DFT results

PW91 run on trigonal SnSi2C3 (#156) finished: elastic constant C13 = 53.71 GPa, elastic constant C33 = 413.1 GPa, elastic constant C44 = 113.8 GPa
BLYP run on half-Heusler YNiBi (F-43m) (remark: without LO-TO splitting) finished: top optical phonon = 155 cm⁻¹
r2SCAN meta-GGA run on rock-salt PbSe (Fm-3m) finished: shear modulus (Hill average) = 29.55 GPa, Young's modulus (Hill average) = 74.44 GPa, elastic constant C11 = 128.2 GPa, elastic constant C12 = 13.39 GPa, elastic constant C44 = 18.30 GPa [observed: shear modulus = 25.4 GPa, Young's modulus = 65.2 GPa (rock salt, ultrasonic sound velocity), C11 = 123.7 GPa (300 K), C12 = 19.3 GPa (300 K), C44 = 15.53 GPa (cubic, single crystal, 298 K)]
GGA-PBEsol run on 51R-SiC (R3m), +0.5% biaxial strain in the (0001) plane finished: energy relative to the unstrained cell = 0.927 meV/atom, mean in-plane stress, positive in tension = 2.921 GPa
GGA-PBEsol run on SrAl2ZrO6 (I-42m) finished: mean electron mass = 1.26 electron masses
revPBE+U run on trigonal CdZnTe2 (#156), under 1.5 GPa pressure finished: volume = 32.3 Å³ per atom
GGA-PBEsol run on tetragonal Fe3Pt2 (#139) finished: energy of formation = -0.08 eV per atom
GGA-PBEsol run on tetragonal La2S2Te (#139), under 4 GPa pressure (remark: doubtful) finished: mean electron mass = 0.44 electron masses
PBE+D3 run on hexagonal cadmium sulfide (CdS) (#187) finished: volume = 20.9 Å³ per atom [observed: CdS (F-43m): volume = 24.81 Å³/atom (diffraction)]
PBE+U run on Gd2FeC4 (Ibam) finished: largest spin moment on one atom = 6.870 μB
GGA-PBE run on trigonal HfSnS4 (#156), -2% equibiaxial strain in (0001) finished: hole mass (harmonic mean over directions) = 0.390 m_e
PBE+U run on monoclinic Li6Mn2O7 (#12) finished: net moment = 0.00 μB per atom
GGA-PBEsol run on ε-FeSi (P213), +2% biaxial strain in the (111) plane (remark: without LO-TO splitting) finished: top optical phonon = 474 cm⁻¹ [observed: unstrained FeSi (cubic B20, P213): highest zone-centre phonon = 436 cm⁻¹ (Raman scattering)]
GW (G0W0 from PBE) run on CuAu-I GaAlAs2, ε_[001] = -1%, uniaxial finished: computed smallest direct gap = 1.861 eV
GGA-PBE run on rhombohedral YLuO3 (#161) finished: mean electron mass = 0.45 electron masses
GGA-PBEsol run on orthorhombic Li3RuC4 (#71) finished: density of states within about 0.2 eV of the Fermi level = 0.290 states/eV per atom